Calculated properties

CaZn7Sn8As16 (space group I-4), (105) surface / r2SCAN (remark: may be polar) / surface energy σ: 0.71 J m-2
Cu24Ta7PSe32 (space group No. 215) / r2SCANh / net magnetization: 0.00 Bohr magnetons per atom
As4S4 (space group No. 15), (100)-oriented surface / r2SCAN+rVV10 / surface energy σ: 0.17 J m-2
LiNbO3-type ZnSnO3 (space group No. 161), Mg interstitial defect (Mg(i)) / the study of a defect (r2SCAN, against HSE06's band edges) / formation energy of the defect with the Fermi level at mid-gap, under growth conditions that favour it: -0.76 eV / ΔEf of the interstitial (EF at mid-gap, μ of the pure element): -3.99 eV
SrZrGe2O7 (space group No. 5) / r2SCAN+rVV10 / K0: 116 GPa
GaAlAsP (space group No. 160) / the RPA on the rivals' mixture (on r2SCAN's orbitals) / E_RPA(compound) − E_RPA(competing phases): 42 meV/atom
pectolite (NaCa2Si3O8(OH)) / r2SCAN / mean atomic volume: 12.0 A^3/atom; vs experiment: volume 11.99 Å³/atom (diffraction)
Mn-Co-Ga compound MnCo5Ga2 (space group No. 166), (01-18)-oriented surface / r2SCAN / surface energy σ: 2.12 J m-2
1T-ZrTe2, neutral vacancy on the Zr sublattice (V(Zr)), Zr-rich / r2SCAN+rVV10 / E_form: 5.14 eV
Ag2HgGeTeSe3 (space group Cm), (001) surface / the study of adsorption in HSE06+D4 (starting from r2SCAN+rVV10's structures) / oxygen adsorption energy E_ads at the HSE06-D4 level: 1.69 eV
Hf2ZrN (space group Cmmm) / r2SCAN / crystal elongation from the Wulff construction: 1.01 / equilibrium crystal shape (ECS) flatness: 1.12 / area fraction of the dominant facet family in the Wulff shape: 18 % / area-weighted mean surface energy from the Wulff construction: 2.191 J m-2 / formation energy E_f of 5 nm NPs: -0.740 eV/atom / sphericity (Wulff construction): 0.96
Th-Tc compound Th5Tc3 (space group No. 193) / r2SCAN+rVV10, harmonic / min. optical phonon freq. at Γ (DFT-r2SCAN, neg. if imag.): -45 cm-1 / frequency of the top phonon branch at Γ at the r2SCAN level, ignoring LO-TO splitting: 147 cm-1 / lowest r2SCAN phonon frequency at zone-boundary points q = G/2 (negative if imaginary): -46 cm-1 / phonon ω_min (r2SCAN, negative if imaginary, else 0): -46 cm-1 / maximum phonon wavenumber at the r2SCAN level: 152 cm-1
rubidium silver hafnium sulfide (Rb2Ag2HfS4) (space group No. 21), neutral vacancy on the S sublattice (V(S)), S-rich / r2SCAN+rVV10 / E_form: 3.22 eV
yttrium gallium oxide (Y3GaO6) (space group No. 36), (100)-oriented surface / the study of adsorption in HSE06+D4 (starting from r2SCAN's structures) / fluorine adsorption energy E_ads at the HSE06-D4 level: -0.19 eV
Be8PbGe7As4P12 (space group No. 1) / r2SCANh / computed SOC-corrected band gap: 1.19 eV / density: 4.13 g cm⁻³ / energy above the convex hull of competing phases: 36 meV/atom
CdI2-type SiS2 / HSE06+D3 / formation energy per atom: -0.71 eV/atom; vs experiment: SiS2 (Ibam): formation enthalpy -250.6 kJ/mol (298 K)
layered alpha-LiAlO2, (10-14)-oriented surface / r2SCAN / ionization potential: 6.19 eV
barium bismuth oxide (Ba3Bi4O12) (space group No. 229), (310)-oriented surface / r2SCAN / surface energy σ: 0.79 J m-2
C15 ZrIr2, (100)-oriented surface / r2SCAN / surface energy σ: 2.28 J m-2
Cs16CaHg7I8Br24 (space group No. 8) / HSEsol / computed band gap: 3.63 eV
inverse spinel MgGa2O4 (space group Imma) / HSE06 / formation energy per atom: -2.24 eV/atom
Na-Ca-Pd compound NaCa3Pd8 (space group No. 160), (0001)-oriented surface / RPA, on RPBE's structures / RPA adsorption energy of H: -0.61 eV / RPA adsorption energy of CO: -1.58 eV / adsorption energy difference (H minus CO) in the random phase approximation: 0.97 eV
Ni2SiO4 (space group Fd-3m) / r2SCAN+U / highest magnetic moment on any atom: 1.70 μ_B / saturation magnetic polarisation Js: 0.00 T / magnetic energy difference ΔE = E_other − EFM (lowest-energy other order): -2 meV per magnetic atom; vs experiment: Ni2SiO4 (Pnma): ordered moment 2.08 μB (for Ni, 2 K, neutron powder diffraction)
Ge2As2Te5 (space group P-3m1) / r2SCAN+D4 / exfoliation energy per unit area: 16.9 meV/Å²
Zn3Se2S (space group No. 9) / G0W0 from r2SCAN (with r2SCAN's spin-orbit coupling added) / computed minimum direct band gap (G0W0+SOC): 2.86 eV / computed G0W0+SOC direct–fundamental gap difference: 0.00 eV
copper indium oxide (Cu3InO6) (space group No. 166) / r2SCAN / K0: 55 GPa
Tm-Hg compound TmHg (space group No. 221) / r2SCAN (remark: 4f moments left out) / net magnetization: 0.00 Bohr magnetons per atom
Tb2Co2Ni15 (space group R-3m) / r2SCAN / spin polarization of the current (negative for minority spin): 61 % / minimum directional plasma frequency: 3.07 eV / largest principal value of the plasma frequency tensor: 3.09 eV / resistivity–mean free path product: 15.8 10⁻¹⁶ Ω m² / best-axis resistivity scaling figure of merit ρ0 × λ: 15.4 10⁻¹⁶ Ω m² / ρλ along the worst axis: 15.9 10⁻¹⁶ Ω m²
scandium germanide (Sc11Ge10) (space group No. 139), (101)-oriented surface / r2SCAN / r2SCAN energy change on adsorption of H2 without dissociation: -0.32 eV
MgCd2Te3 (space group Cc) / r2SCANh / computed min. direct gap: 2.27 eV / density: 5.06 g cm⁻³ / energy above the convex hull of competing phases: 3 meV/atom
calcium iridium oxide (Ca2IrO5) (space group No. 62) / r2SCAN+rVV10 / highest magnetic moment on any atom: 1.02 μ_B / saturation magnetic polarisation Js: 0.00 T / magnetic energy difference ΔE = E_other − EFM (lowest-energy other order): -65 meV per magnetic atom
thallium gadolinium molybdenum oxide (TlGd7Mo12O48) (space group No. 8) / r2SCAN / formation energy per atom: -2.56 eV/atom